Calculated properties

Formula & Space group & System & lab value & Functional & Theoretical band-gap energy [eV] \\
\hline
ZrHf$_{3}$N$_{2}$ & Amm2 & under an applied pressure of 20 GPa & - & r2SCAN & 0.00 \\
InS & P6$_{3}$/mmc & - & InS (Pnnm): band gap 1.9 eV (single crystal, 300 K, optical measurements) & LDA (VWN) & 0.55 \\
AlInSc$_{2}$O$_{6}$ & R3 & under an applied pressure of 6 GPa & - & WC & 3.83 \\
SnHfO$_{4}$ & Cm & - & - & LDA+U & 2.62 \\
MoHfCSi & R3m & - & - & revTPSS & 0.00 \\
NaAsSSe & R3m & on the lattice of NaSbSSe & - & HSE06@PBE & 1.15 \\
In$_{3}$AsSb$_{2}$ & I$\bar{4}$m2 & (100) in-plane biaxial strain of +0.75% & - & PBE & 0.00 \\
SnZn$_{2}$GeO$_{6}$ & R3 & (0001) in-plane biaxial strain of -1.5% & - & PBE & 1.23 \\
AlIn$_{7}$Sb$_{7}$As & Pm & - & - & revTPSS & 0.00 \\
In$_{2}$YLaO$_{6}$ & P3m1 & under an applied pressure of 9 GPa & - & GW (G₀W₀@PBE) & 2.76 \\
CdGeNSb & P3m1 & - & - & MS2 & 0.00 \\
GeSn$_{4}$C & P3m1 & - & - & PBE+SOC & 0.00 \\